First-principles data

L12 FeNi3 [Pm-3m, cubic]; PBEsol; density of states within about 0.2 eV of the Fermi energy: 0.748 states/eV per atom; ⟨vF⟩: 3.256 10⁵ m/s; spin polarisation near the Fermi level: -59.19 %; maximum spin magnetic moment on a single atom: 2.917 μB; vs expt.: ordered moment 2.97 μB (Cu3Au type, for Fe, ordered, neutron diffraction)
orthorhombic nickel monosilicide (NiSi) [Pmmn, orthorhombic]; LDA; density of states within about 0.2 eV of the Fermi energy: 0.267 states/eV per atom; ⟨vF⟩: 5.990 10⁵ m/s
rhombohedral CoNi3 [R-3m, rhombohedral], under uniaxial strain of -1.5% in the [0001] direction; WC; density of states within about 0.2 eV of the Fermi energy: 1.221 states/eV per atom; ⟨vF⟩: 2.940 10⁵ m/s; spin polarisation near the Fermi level: -73.04 %; maximum spin magnetic moment on a single atom: 1.664 μB; vs expt.: unstrained CoNi3 (alloy, Fm-3m): ordered moment 1.9 μB (for Co, neutron diffuse scattering)
monoclinic NbMoTe4 [Cm, monoclinic]; LDA; density of states within about 0.2 eV of the Fermi energy: 0.595 states/eV per atom
tetragonal TiZr2VN4 [P4mm, tetragonal]; LDA; density of states within about 0.2 eV of the Fermi energy: 0.560 states/eV per atom; spin polarisation near the Fermi level: 18.28 %; maximum spin magnetic moment on a single atom: 0.634 μB
NiCo2Si6 [P-3m1]; PBEsol; density of states within about 0.2 eV of the Fermi energy: 0.229 states/eV per atom
cubic BiSn [Fm-3m, cubic], under uniaxial strain of +2% in the [110] direction; PBE (remark: doubtful: the k-mesh, or the interpolation on it, may be too coarse); density of states within about 0.2 eV of the Fermi energy: 0.632 states/eV per atom; ⟨vF⟩: 12.34 10⁵ m/s
BaCuP [P63/mmc]; r2SCAN; density of states within about 0.2 eV of the Fermi energy: 0.166 states/eV per atom